Formula & Space group & Functional & Enthalpy of formation [eV atom⁻¹] & measured \\
\hline
L12 scandium trialuminide & Pm-3m & r²SCAN & -0.48 & formation enthalpy = -174 kJ/mol (L12 ordered cubic, 300 K) \\
CaLa2Ir3Sn3 & Amm2 & PBE & -0.72 & - \\
TlBePS4 & I-4 & r2SCAN+rVV10 & -0.64 & - \\
RbAuS & Cmcm & r2SCAN+rVV10 & -0.85 & - \\
orthorhombic KSr5TaO8 & Immm & r²SCAN & -2.96 & - \\
MgI & P-3m1 & r2SCAN+rVV10 & -0.69 & - \\
tetragonal TlAl4As3S2 & I41md & r2SCAN+rVV10 & -0.70 & - \\
rhombohedral Pr4Zn2P2O5 & R-3m & r²SCAN & -2.55 & - \\
tetragonal CaCoSi & P4/nmm & PBE & -0.53 & - \\
trigonal Na2BaMg(PO4)2 & P-3m1 & r²SCAN & -2.80 & - \\
Mo2N3 & C2/m & r²SCAN & -0.51 & - \\
monoclinic K2Na3(N3)5 & C2/m & r2SCAN+rVV10 & -0.17 & - \\
tetragonal Rb3MoHO4 & I4/mcm & r²SCAN & -1.83 & - \\
Y2HfTe5 & C2/m & r2SCAN+rVV10 & -1.36 & - \\
orthorhombic antimony(III) selenide & Pnma & r2SCAN+rVV10 & -0.29 & formation enthalpy = -128.7 kJ/mol (298.15 K, weighted average of two determinations, calorimetry) \\
HgCl2 & Pnma & HSE06+D3 & -0.80 & formation enthalpy = -223.95 kJ/mol (298 K) \\
pyrochlore Y2Ti2O7 & Fd-3m & r²SCAN & -3.65 & formation enthalpy = -3870 kJ/mol (powder, 298.15 K, oxide melt solution calorimetry) \\
rhombohedral sodium bismuthate(V) (NaBiO3) & R3c & r²SCAN & -1.23 & - \\
cubic Hf8Ni9Sn8 & F-43m & r²SCAN & -0.62 & - \\
orthorhombic BeSiAs2 & Pmc21 & r2SCANh & -0.30 & - \\
monoclinic ThTe2I2 & C2/m & r2SCAN+rVV10 & -1.17 & - \\
cubic SrRhGa & P213 & r2SCAN+rVV10 & -0.57 & - \\
orthorhombic HfSi3 & Cmcm & r²SCAN & -0.31 & - \\
hexagonal ThIrSn & P-62m & r²SCAN & -0.97 & - \\